Simulation summary

According to DFT (PBEsol), ZrWN2 (P-3m1) has a crystal density of 11.56 g/cm³, a mean nearest-neighbour distance of 2.208 Å, an a-axis length of 2.922 Å, a length of lattice vector c of 5.890 Å and an average W-site bond length (6 nearest neighbors) of 2.176 Å.
At the DFT (LDA) level, BaMnSb2 (I4/mmm) (remark: not the ground state) shows a total magnetic moment per atom of 0.98 μB/atom.
According to DFT (PBEsol), θ-tantalum(III) nitride (uniaxial [0001] strain of +1.2%) (remark: without LO-TO splitting) has a highest optical phonon frequency at Γ of 537 cm^-1.
At the DFT (PBEsol) level, tetragonal Ca2HfMnBi4 (P-4m2) (biaxial ε∥ = +0.75%, (001) plane) shows a total magnetic moment per atom of 0.37 μB/atom.
At the DFT (r2SCAN) level, monoclinic NaBiO2 (C2/c) (remark: without LO-TO splitting) shows a highest optical phonon frequency at Γ of 495 cm^-1.
At the GFN1-xTB (tight binding) level, a 2D sheet of ordered TiSe1.5S0.5 (under an in-plane biaxial strain of +1.5%) shows a strain-induced change in total energy of 2.805 meV/atom and an average in-plane stress (tensile positive) of 0.907 N/m.
At the DFT (LDA) level, a 2D sheet of ZrS2 (zirconium disulphide) shows a lowest optical-branch frequency at the BZ center (negative for an imaginary mode) of 163.9 cm^-1.
According to RPBE+D3, cubic lanthanum aluminum oxide (Pm-3m) (biaxial ε∥ = -1%, (111) plane) has a mean atomic volume of 10.9 Å3/atom. Measurements on unstrained LaAlO3 (Pm-3m) find a volume of 11.08 Å³/atom (diffraction).
At the PBEsol+D3(BJ) level, monoclinic MgZn2S3 (Cc) (remark: doubtful: it includes the strain energy of another functional's geometry) shows a relative energy E_rel (reference: Imm2 ordering) of -0.414 meV/atom.
At the GFN1-xTB (tight binding) level, osbornite (titanium(III) nitride) (biaxial ε∥ = +0.75%, (001) plane) shows a strain-induced change in total energy of 1.501 meV/atom and an average in-plane stress (tensile positive) of 2.798 GPa.
According to SevenNet-0 (machine-learned potential), trigonal Mg3S2Te (P3m1) has a heat of formation of -1.19 eV per atom.
According to HSE06@PBE, tetragonal LuTaO4 (lutetium orthotantalate) (P-4m2) has a calculated band-gap energy of 4.52 eV.